Al2In2AsSb3 (P3m1, #156), (11-20) surface plane, 11.0 Å film by EV93 -> computed electronic band gap 1.1 eV
RbCsAs3 (Fmmm, #69) by DFT (LDA) -> computed electronic band gap 0.2 eV
MnP-type IrSi (Pnma), (010) surface, 4.9 Å film by hybrid DFT (HSE06) -> computed electronic band gap 0.0 eV
TiHf3C3N (Amm2, #38) by DFT (r2SCAN) -> computed electronic band gap 0.0 eV
Sn2SrTe3 (Immm, #71), (100) surface plane, 9.1 Å film by BLYP -> computed electronic band gap 1.1 eV
ScBiTe3 (R3m), sheet, 2 layers by HSE06+D3 -> computed electronic band gap 0.6 eV
Ti2CrTe4, (110) surface slab, about 7 Å thick (on the ordered crystal's own axes), with S for the outermost Te by DFT (r2SCAN) (remark: doubtful: so small a gap may close between the k-points) -> computed electronic band gap 0.1 eV
NiHf2Ge2 (C2/m, #12) by GAM -> computed electronic band gap 0.0 eV
Sc2TiO5 (Cmcm), (001) surface, 10.0 Å film by HSE03 -> computed electronic band gap 5.0 eV
AlPtCa (Pbcm, #57), (010) surface plane, 11.3 Å film by DFT (r2SCAN) -> computed electronic band gap 0.0 eV
ZnGdPO (R-3m, #166), (11-20) surface plane, 7.8 Å film by DFT (r2SCAN) -> computed electronic band gap 1.6 eV
Ga2IrTi5 (I4/mmm, #139), (100) surface plane, 11.3 Å film by hybrid DFT (HSE06) -> computed electronic band gap 0.0 eV
ordered PbSe0.5Te0.5 (Pmmn, #59) by DFT (r2SCAN) -> computed electronic band gap 0.8 eV; vs measured: PbSe0.5Te0.5 (alloy, Fm-3m): band gap = 0.3 eV (300 K, optical gap)
CaRa2SeO6 (Fm-3m, #225), (110) surface plane, 5.9 Å film by hybrid DFT (HSE06) -> computed electronic band gap 2.9 eV
CuCo2Nb (Fm-3m, #225), (110) surface plane, 6.1 Å film by DFT (r2SCAN) -> computed electronic band gap 0.0 eV
YNa2KBr3Cl3 (P1, #1) by DFT (LDA) -> computed electronic band gap 4.4 eV
Sc6Cu5Zn (Cmmm), (010) surface, 13.7 Å film by DFT (PBEsol) -> computed electronic band gap 0.0 eV
ordered SrTe1.5Se1.5 (Cm, #8) by hybrid DFT (HSE06) -> computed electronic band gap 1.6 eV
Pt2Ta, (001) surface slab, about 8 Å thick ({11-20} on the underlying hexagonal axes), with Nb for the outermost Ta by hybrid DFT (HSE06) -> computed electronic band gap 0.0 eV
TiRu2Ni3Al4 (P4mm), (110) surface, 6.3 Å film by hybrid DFT (HSE06) -> computed electronic band gap 0.0 eV
Ni3Fr2S4 (Fmmm, #69), (110) surface plane, 10.1 Å film by hybrid DFT (HSE06) -> computed electronic band gap 0.8 eV
Ti2Sn2SSe7 (Cm) by DFT (r2SCAN) -> computed electronic band gap 0.0 eV
NbGaO4 (P2/c, #13), (001) surface plane, 7.4 Å film by DFT (PBEsol) -> computed electronic band gap 2.6 eV
AuBa2 (I4/mcm, #140), (100) surface plane, 3.9 Å film by HSEsol -> computed electronic band gap 0.0 eV
MgS2C2O6F6 (R-3, #148), freestanding sheet, 2 layers by HSE06+D3 -> computed electronic band gap 8.8 eV
LaScNiP2 (P63mc), (10-10) surface, 3.5 Å film by HISS+SOC -> computed electronic band gap 0.4 eV
NiRhFeMo (I-4m2, #119) by PBEsol+DMFT -> computed electronic band gap 0.0 eV
Al2Pt2Ba (I4/mmm, #139) by hybrid DFT (HSE06) -> computed electronic band gap 0.0 eV
ordered In0.8Ga0.2As (I-4m2, #119), (100) surface plane, 8.5 Å film by hybrid DFT (HSE06) -> computed electronic band gap 1.4 eV; vs measured: In0.8Ga0.2As (alloy, zinc blende, F-43m): band gap = 0.51 eV (film, 300 K, photoluminescence)
Nb2Mo (I4/mmm), (001) surface, 4.9 Å film by DFT (PBEsol) -> computed electronic band gap 0.0 eV
Cu3Na3P2Se4S4 (P1, #1) by DFT (PBEsol) -> computed electronic band gap 1.2 eV
Na2CuF4 (P21/c), (010) surface, 4.6 Å film by DFT (r2SCAN) -> computed electronic band gap 2.4 eV